DFT results

MgAuBi (P4/nmm) by PET-OMat-S (machine-learned potential) -> formation energy -0.2 eV/atom
3C-gallium phosphide by LDA -> formation energy -0.4 eV/atom; vs experimental value: formation enthalpy -100 kJ/mol (298 K, thermochemical tables)
Ta2Nb2Se5Te3 (P3m1) by PBE+D3(BJ) -> formation energy -0.6 eV/atom
orthorhombic hafnium tantalum silicide (HfTa₂Si₆) (C222) by GGA-PBE -> formation energy -0.5 eV/atom